When monoclinic Bi2ClInSe2Te2 [#8] is calculated with r2SCAN (remark: doubtful: it relaxed to a cell whose proportions differ from the given one's by over 8%), the orientationally averaged electronic relative permittivity εr,∞ is 11.22 and the n∞ (orientational average) is 3.350.

We ran PET-MAD-S 1.6 (machine-learned potential) on NaRbTa2S4 [P-3m1] and found that its lowest zone-center optical phonon frequency (negative if imaginary) is 41.22 1/cm, its average κL at 300 K is 9.127 W/m·K, its lattice thermal conductivity perpendicular to the c axis at 300 K is 12.43 W/m·K, its κL along the c axis at 300 K is 2.512 W/m·K and its isotopically pure lattice thermal conductivity κ_pure at 300 K, averaged over x, y and z is 9.301 W/m·K.

When hexagonal BaCu4Pt [#187] is calculated with PET-OMAD-S (machine-learned potential) (remark: without LO-TO splitting), the top zone-centre optical mode is 224 1/cm.

When tetragonal ScSn2Zr3 [#115] is calculated with PBEsol, the bulk elastic modulus is 101 GPa.

When tetragonal Al2CaCu4 [#139] (constrained to the CaMg2Cu4 lattice) is calculated with r2SCAN, the ⟨dNN⟩ is 2.607 Å and the Al-site bond length averaged over the 10 nearest neighbours is 2.747 Å.

When monoclinic AsLa3PSe [#15] is calculated with r2SCAN, the ρ is 5.804 g/cm³, the ⟨dNN⟩ is 3.022 Å, the cell parameter a is 7.494 Å, the b-axis lattice constant is 13.01 Å, the c-axis lattice parameter is 7.487 Å and the β angle of the conventional unit cell is 109.5 °.

We ran r2SCAN on orthorhombic AuCo2Fe2Ti [#44] (biaxially strained by -1% in the (001) plane) (remark: doubtful; without LO-TO splitting) and found that its top zone-centre optical mode is 340 1/cm.

We ran CHGNet 0.3.0 (machine-learned potential) on In2O3 [Pbcn] (-1.5% uniaxial strain along [010]) and found that its cell volume per atom is 13 A^3/atom. Measurements on unstrained In2O3 (R-3c) find a volume of 12.61 Å³/atom (diffraction).

We ran LDA+U on rhombohedral gadolinium aluminate (GdAlO3) [#167] and found that its largest on-site spin moment is 6.864 Bohr magnetons. When GdAlO3 (Pnma) is measured, the ordered moment is 6.1 μB (for Gd, below 0.83 of the Néel temperature, neutron diffraction).

When rhombohedral BeCdSe4Zn2 [#160] is calculated with PBEsol (remark: doubtful), the orientationally averaged electronic relative permittivity εr,∞ is 7.235 and the n∞ (orientational average) is 2.690.

When TiPtGe [P-6m2] is calculated with PBEsol (remark: doubtful), the average band velocity magnitude at EF is 2.625 10⁵ m/s.

We ran HSE06 on tetragonal CaGa2Mg2 [#139] and found that its theoretical bandgap energy is 0.0 eV.